Calculated properties

HfSiC2 in P3m1, #156, 38% unlike-species pairs, P3m1 ordering by DFT-PBEsol (remark: doubtful: it includes the strain energy of another functional's geometry) => E_f -0.08 eV atom⁻¹
Pd5In3 in Pbam, #55, (010) biaxial strain, ε = +1% by DFT (LDA) => density of states within about 0.4 eV of the Fermi energy 0.353 states/eV per atom
BaSc2Si2 in P4mm, #99 by GW (G0W0@PBE) => calculated energy band gap 1.23 eV
Ru4SnSi3 in R3, #146 by DFT-PBEsol => volume 14.0 A^3/atom
spinel trigermanium tetranitride by DFT-r2SCAN => calculated energy band gap 2.64 eV
W2ZrS6 in P3m1, #156 by DFT (LDA) (remark: doubtful: it includes the strain energy of another functional's geometry) => E_f -1.11 eV atom⁻¹
SiGe in Cm, +3% uniaxial strain along [100] by DFT (LDA) => volume 21.3 A^3/atom
AgGa4 in Ccce, #68 by DFT-PBE => E_f 0.02 eV atom⁻¹
Cu2AsCl in P-6m2, #187, P = 2 GPa by PBE+D3(BJ) => density of states within about 0.4 eV of the Fermi energy 0.274 states/eV per atom
Ga2SeS, sheet by DFT-PBE (remark: doubtful) => conduction band minimum below the vacuum level 3.86 eV
ZrGeSi4N8 in R3m, #160, (11-20) biaxial strain, ε = -1% by DFT-PBE => c-axis length 14.19 Å, mass density 4.809 g/cc, nearest-neighbor distance averaged over all atoms 1.862 Å, shortest Si nearest-neighbour distance 1.753 Å, distance from silicon to the furthest atom in its first coordination sphere 1.996 Å, perpendicular strain ε⊥ along the (11-20) normal 0.527 %
FeCo5 in P-3m1 by DFT-r2SCAN => calculated energy band gap 0.00 eV
YBiAl2O6 in R32, #155 by DFT-PBE => effective mass of electrons 0.39 m₀
KO3Br in R3m, #160 by DFT-PBE => volume 18.5 A^3/atom [experimental value: volume = 16.95 Å³/atom (diffraction)]
In2PbP2 in Cmcm, #63, under uniaxial strain of -0.8% in the [100] direction by DFT-PBEsol => distance from indium to the furthest atom in its first coordination sphere 3.199 Å, average lateral strain 0.114 %
KAuO2 in Cmcm, -2% uniaxial strain along [001] by DFT-PBE => uniaxial normal stress (compression negative) -3.103 GPa